DFT results

bismutocolumbite (bismuth orthoniobate) was studied in BLYP, where its volume equals 15.2 Å^3/atom. In experiments on it, the volume is 13.83 Å³/atom (diffraction).
B2 thallous bromide was studied in HSE06 hybrid DFT (remark: too near zero to be told from an imaginary frequency), where its transverse optical phonon frequency at the Γ point equals 19.7 1/cm. When TlBr (Pm-3m) is measured, the zone-centre TO phonon is 43 cm⁻¹ (infrared reflectivity oscillator fit).
Within PBE+D3, ferroelectric LiTaO3 in R3c is found to have a ΔEf of -2.76 eV atom⁻¹. Experimentally, LiTaO3 (R3c) has a formation enthalpy of -2.935 eV/atom (rhombohedral, powder, 298 K, oxide melt solution calorimetry with thermochemical cycle).
rock salt niobium(IV) carbide was studied in r2SCAN meta-GGA (remark: the same as its TO mode, since it is a metal in this method), where its ωLO(Γ) equals 511 1/cm.
rock salt rubidium hydride in Fm-3m, no. 225 was studied in DFT (PBE), where its ΔEf equals -0.16 eV atom⁻¹. As measured, RbH (Fm-3m) has a formation enthalpy of -52.3 kJ/mol (powder, tabulated standard enthalpy of formation).
NaCl-type barium monoselenide was studied in revPBE, where its elastic modulus C33 equals 70.8 GPa, its elastic modulus C44 equals 15.7 GPa and its elastic modulus C66 equals 15.7 GPa.
Within revPBE+D3, Cu2MnAl Heusler alloy in Fm-3m is found to have a volume of 12.2 Å^3/atom. When it is measured, the volume is 13.17 Å³/atom (diffraction).
Within optB86b-vdW, Cu3PS4 in Pmn21 is found to have a volume of 17.3 Å^3/atom. Experimentally, Cu3PS4 (Pmn21) has a volume of 17.52 Å³/atom (diffraction).
Within RPBE, barium zinc fluoride in Cmc2_1, no. 36 is found to have a static dielectric constant of 15.9.
Within r²SCAN with independent particles and HSE06's gap, wulfenite (lead molybdenum oxide) in I4_1/a, no. 88 (at the r2SCAN geometry) is found to have a high-frequency dielectric constant of 5.13.
Within r²SCAN+rVV10, beta-cadmium tellurite is found to have a cell parameter a of 7.396 Å, a lattice constant b of 14.485 Å and a c lattice constant of 11.010 Å. Experiment gives CdTeO3 (Pnma) a = 7.458, b = 14.522, c = 11.046 Å (293 K, diffraction, on the paper's own axes).
Within BLYP, zinc blende cadmium(II) sulfide in F-43m, no. 216 is found to have a longitudinal acoustic velocity (vL) of 4.01 km/s, a transverse acoustic velocity of 2.02 km/s and a Debye temperature θD of 221 K. In the lab, CdS (P63mc) shows a transverse speed of sound of 1.76 km/s. In the lab, CdS (hexagonal, P63mc) shows a Debye temperature of 215 K. In the lab, CdS (wurtzite, P63mc) shows a longitudinal speed of sound of 4.24 km/s.
Within r²SCAN-L, 413 MAX phase AlTi4N3 (remark: without LO-TO splitting) is found to have a highest-frequency Γ mode without LO–TO splitting of 605 1/cm. Experiment gives AlTi4N3 (P63/mmc) a highest zone-centre phonon of 592 cm⁻¹ (300 K, Raman scattering).
Within r²SCAN, at 300 K with vibrations, hcp elemental gadolinium is found to have a volume of 34.2 Å^3/atom. In the lab, it shows a volume of 33.10 Å³/atom (diffraction).
Within BEEF-vdW, cubic perovskite caesium calcium chloride is found to have a volume of 33.7 Å^3/atom.
cubic perovskite potassium tantalum oxide was studied in BLYP, where its isotropic shear modulus equals 118 GPa, its Young's modulus (isotropic average) equals 289 GPa, its isotropic transverse contraction ratio equals 0.229, its elastic modulus C11 equals 388 GPa, its elastic modulus C12 equals 73.7 GPa and its elastic modulus C13 equals 73.7 GPa. When it is measured, the shear modulus is 124 GPa, the Young's modulus is 316 GPa, the Poisson's ratio is 0.27, the C11 is 431 GPa (cubic, single crystal, 298 K) and the C12 is 102.7 GPa (cubic perovskite, single crystal, Brillouin scattering).
Within r²SCAN+D3, EuGe2-type strontium digermanide is found to have a cell parameter a of 4.103 Å and a c lattice constant of 5.122 Å. In the lab, it shows a = 4.104, c = 5.165 Å (diffraction).
Within r2SCAN meta-GGA, tetragonal Nb5Ge3 is found to have a magnetic moment of 0.00 μB/atom.
Within vdW-DF2, CeNi2Al3 in P6/mmm, no. 191 is found to have a cell parameter a of 5.395 Å and a c lattice constant of 4.102 Å. In the lab, CeNi2Al3 (P6/mmm) shows a = 5.329, c = 4.052 Å (polycrystal, powder X-ray diffraction).
Within vdW-DF3-opt2, rock salt zirconium(IV) carbide in Fm-3m, no. 225 is found to have a volume of 12.9 Å^3/atom. When ZrC (Fm-3m) is measured, the volume is 12.98 Å³/atom (298 K, diffraction).
Within MS2, A-type Pr2O3 in P-3m1 is found to have a volume of 15.6 Å^3/atom. Experimentally, Pr2O3 (P321) has a volume of 15.40 Å³/atom (diffraction).
Within r²SCAN+D3, rubidium tetrachlorocuprate(II) in Cmce, no. 64 is found to have a calculated bandgap energy of 0.70 eV.
Within r2SCAN meta-GGA, monoclinic lanthanum(III) phosphate is found to have a ΔEf of -3.31 eV atom⁻¹. When LaPO4 (P21/c) is measured, the formation enthalpy is -1912.5 kJ/mol, or -3.3036 eV/atom (monoclinic, 298 K).
Within rVV10, B1 ytterbium monoarsenide is found to have a volume of 24.8 Å^3/atom. In experiments on it, the volume is 23.12 Å³/atom (diffraction).
berndtite (stannic sulfide) in P-3m1, no. 164 was studied in revPBE (remark: it relaxed far from the starting structure), where its volume equals 34.5 Å^3/atom.
Within rev-vdW-DF2, La2Zr2O7 in Fd-3m is found to have a bulk modulus B of 163 GPa. In experiments on it, the bulk modulus is 168 GPa (powder, synchrotron XRD in a diamond anvil cell).
iodine(I) chloride in P2_1/c, no. 14 was studied in HSEsol, where its ΔEf equals -0.16 eV atom⁻¹. In experiments on it, the formation enthalpy is -8.4 kcal/mol (298 K).
marcasite-type osmium diphosphide was studied in MS2, where its volume equals 14.6 Å^3/atom. In the lab, OsP2 (Pnnm) shows a volume of 14.45 Å³/atom (120 K, diffraction).
C15 ZrV2 was studied in vdW-DF3-opt2, where its site-resolved spin magnetic moment of V equals 0.00 μB.
orthorhombic lead dibromide was studied in r²SCANh, where its cell parameter a equals 8.144 Å, its lattice constant b equals 4.739 Å and its c lattice constant equals 9.805 Å. In the lab, PbBr2 (Pnma) shows a = 8.059, b = 4.732, c = 9.54 Å (diffraction, on the paper's own axes).
Within SCAN, NdPt2 in Fd-3m is found to have a cell parameter a of 7.684 Å. As measured, it has a = 7.694 Å (C15 Cu2Mg type).
benitoite (BaTiSi3O9) was studied in r²SCAN+D3, where its volume equals 13.3 Å^3/atom. Measurements on it find a volume of 13.31 Å³/atom (diffraction).